Task: estimate the PBE+D3(BJ) result for trigonal ordered MoS0.5Se1.5 [P3m1, No. 156].
Answer: a 3.244 Å and c 12.56 Å

Task: estimate the PBE result for Ag substituting for Cu in MgCu2 [Fd-3m] (1 in 16).
Answer: a 7.100 Å, average nearest-neighbor distance at the 6-coordinate dopant site 2.602 Å and relative change in volume per atom 2.233 %

Task: estimate the PBEsol result for tetragonal LiO2V [P4/mmm, No. 123].
Answer: a 2.882 Å and c 3.876 Å

Q: What does r2SCAN+D3(BJ) give for Sn on the Ti site (Sn_Ti) in 1T-titanium(IV) selenide (1-in-9 replacement)?
A: The a is 3.585 Å, the c is 6.048 Å, the average nearest-neighbor distance at the 6-coordinate dopant site is 2.672 Å and the relative change in volume per atom is 2.973 %.

Q: What does PBE+D3(BJ) give for orthorhombic Se (elemental selenium) [Pbam, No. 55]?
A: The a is 4.121 Å, the length of lattice vector b is 8.227 Å, the c is 2.719 Å, the density ρ is 5.690 g cm⁻³, the mean nearest-neighbour distance is 2.487 Å and the average Se nearest-neighbor distance is 2.487 Å.
Measurements on Se (hexagonal (metallic), P3121) find a density of 4.79 g/cm³.

Task: estimate the PBE result for Mn on the Co site (Mn_Co) in orthorhombic CoPtSi2 [Pmc21, No. 26] (1-in-8 replacement).
Answer: a 3.366 Å, length of lattice vector b 6.004 Å, c 5.349 Å, average nearest-neighbor distance at the 10-coordinate dopant site 2.545 Å and relative change in volume per atom 0.260 %

Q: What does PBE give for tetragonal HfN3TiZr [I4mm, No. 107]?
A: The a is 3.168 Å and the c is 13.48 Å.

Q: What does PBEsol give for orthorhombic ordered Si0.5Sn0.5 [Pmma, No. 51]?
A: The a is 4.156 Å, the length of lattice vector b is 4.252 Å and the c is 6.033 Å.

Q: What does PBE+D3(BJ) give for Sb on the Te site (Sb_Te) in trigonal ordered MoS1.5Te0.5 [P3m1, No. 156] (1-in-4 replacement)?
A: The a is 3.212 Å, the c is 12.49 Å, the average nearest-neighbor distance at the 3-coordinate dopant site is 2.794 Å and the relative change in volume per atom is -0.648 %.

Q: What does PBEsol give for C on the N site (C_N) in cubic Ge3N4 (germanium(IV) nitride) [I-43d, No. 220] (x_C = 12.5%)?
A: The a is 6.861 Å, the average nearest-neighbor distance at the 3-coordinate dopant site is 1.898 Å and the relative change in volume per atom is 2.102 %.

Task: estimate the PBEsol result for CoPt2Ni [P2/m].
Answer: a 5.345 Å, length of lattice vector b 2.672 Å and c 7.707 Å

Q: What does PBEsol give for cubic ZnTe (zinc telluride) [F-43m, No. 216]?
A: The a is 6.066 Å, the density ρ is 5.743 g cm⁻³, the mean nearest-neighbour distance is 2.627 Å and the shortest interatomic distance d_min is 2.627 Å.
In the lab, it shows a = 6.101 Å (zincblende, 298 K) and a density of 5.636 g/cm³ (cubic, single crystal, 298 K).

Task: estimate the PBEsol result for monoclinic ordered Ge0.5Si2.5N4 [Pm, No. 6].
Answer: a 7.678 Å, length of lattice vector b 2.938 Å and c 7.701 Å

Q: What does PBE give for monoclinic GeSiSn [Pm, No. 6]?
A: The a is 5.957 Å, the length of lattice vector b is 4.211 Å and the c is 12.66 Å.

Q: What does PBEsol give for rhombohedral GaInS3 [R3c, No. 161]?
A: The a is 6.362 Å, the c is 17.03 Å, the density ρ is 4.685 g cm⁻³ and the In–neighbour distance averaged over the 6 closest atoms is 2.605 Å.

Q: What does PBEsol give for trigonal AlAsInSb [P3m1, No. 156]?
A: The a is 4.318 Å, the c is 7.083 Å, the density ρ is 4.915 g cm⁻³, the mean nearest-neighbour distance is 2.558 Å and the Sb–neighbour distance averaged over the 4 closest atoms is 2.695 Å.

Task: estimate the PBEsol result for BaPbNb2O6 [P4/mmm].
Answer: a 4.057 Å, c 8.108 Å, density ρ 7.794 g cm⁻³, mean nearest-neighbour distance 2.193 Å and Pb–neighbour distance averaged over the 12 closest atoms 2.862 Å

Task: estimate the PBE result for As substituting for Si in tetragonal WSi2 [I4/mmm] (10% As).
Answer: a 3.246 Å, c 7.928 Å, average nearest-neighbor distance at the 10-coordinate dopant site 2.679 Å and relative change in volume per atom 1.789 %

Q: What does PBEsol give for tetragonal IrZr2 [I4/mcm, No. 140]?
A: The a is 6.462 Å and the c is 5.645 Å.
Experiment gives it a = 6.51 Å (polycrystal, powder X-ray diffraction).

Task: estimate the LDA result for substitutional Li (Li_Nb) in body-centered cubic niobium metal (1-in-32 replacement).
Answer: a 3.241 Å, average nearest-neighbor distance at the 8-coordinate dopant site 2.783 Å and relative change in volume per atom -0.676 %

Q: What does PBE give for tetragonal GeHf2O8Si [I-4, No. 82]?
A: The a is 4.819 Å and the c is 10.56 Å.

Task: estimate the PBE+D3(BJ) result for monoclinic Mo3S6Se2W [Cm, No. 8].
Answer: a 25.16 Å, length of lattice vector b 3.182 Å and c 5.505 Å

Task: estimate the PBE result for diamond (carbon).
Answer: a 3.573 Å, density ρ 3.497 g cm⁻³, mean nearest-neighbour distance 1.547 Å and minimum pair distance r_min (H atoms omitted) 1.547 Å
In experiments on C (Fd-3m), a = 3.567 Å (diamond, 300 K) and the density is 3.51 g/cm³ (diamond, 298 K, type I).

Q: What does PBEsol give for Bi on the Pb site (Bi_Pb) in rhombohedral Fe2O6PbSn [R3, No. 146] (1-in-4 replacement)?
A: The a is 5.394 Å, the c is 14.07 Å, the average nearest-neighbor distance at the 6-coordinate dopant site is 2.379 Å and the relative change in volume per atom is 0.076 %.

Q: What does PBEsol give for vanadium on the Te site in rhombohedral O6STe [R-3, No. 148] (1-in-4 replacement)?
A: The a is 4.638 Å, the c is 12.19 Å, the average nearest-neighbor distance at the 6-coordinate dopant site is 1.894 Å and the relative change in volume per atom is -0.651 %.

Task: estimate the PBEsol result for monoclinic HfN6Nb3Ta2 [Pm, No. 6].
Answer: a 2.979 Å, length of lattice vector b 5.507 Å and c 7.885 Å

Q: What does PBE give for inverse perovskite NSbSr3?
A: The a is 5.216 Å, the density ρ is 4.665 g cm⁻³, the mean nearest-neighbour distance is 2.824 Å and the Sb–neighbour distance averaged over the 12 closest atoms is 3.688 Å.
As measured, it has a = 5.173 Å (cubic antiperovskite).

Q: What does r2SCAN give for trigonal AlAsInP [P3m1, No. 156]?
A: The a is 4.085 Å, the c is 6.713 Å, the density ρ is 4.240 g cm⁻³, the mean nearest-neighbour distance is 2.438 Å and the shortest interatomic distance d_min is 2.367 Å.

Q: What does PBE give for Sn on the Ga site (Sn_Ga) (site 2 of 4) in rhombohedral ordered GaAs0.75Sb0.25 [R3m, No. 160] (x_Sn = 6.25%)?
A: The a is 4.194 Å, the c is 40.82 Å, the average nearest-neighbor distance at the 4-coordinate dopant site is 2.744 Å and the relative change in volume per atom is 2.409 %.

Task: estimate the PBEsol result for MnP-type nickel monosilicide [Pnma, No. 62].
Answer: a 5.113 Å, length of lattice vector b 3.355 Å, c 5.503 Å, density ρ 6.106 g cm⁻³, mean nearest-neighbour distance 2.263 Å and shortest interatomic distance d_min 2.263 Å
In the lab, NiSi (Pnma) shows a = 5.18, b = 3.34, c = 5.62 Å (diffraction, on the paper's own axes) and a density of 5.93 g/cm³.

Q: What does PBE give for Ti on the vanadium site (Ti_V) in orthorhombic VW [Cmmm, No. 65] (x_Ti = 12.5%)?
A: The a is 3.115 Å, the length of lattice vector b is 4.464 Å, the c is 4.315 Å, the average nearest-neighbor distance at the 8-coordinate dopant site is 2.718 Å and the relative change in volume per atom is 1.097 %.

Q: What does PBEsol give for Ge on the Ga site (Ge_Ga) in rhombohedral ordered Sc0.8Ga0.2N [R-3m, No. 166] (1-in-4 replacement)?
A: The a is 3.132 Å, the c is 38.10 Å, the average nearest-neighbor distance at the 6-coordinate dopant site is 2.103 Å and the relative change in volume per atom is -0.389 %.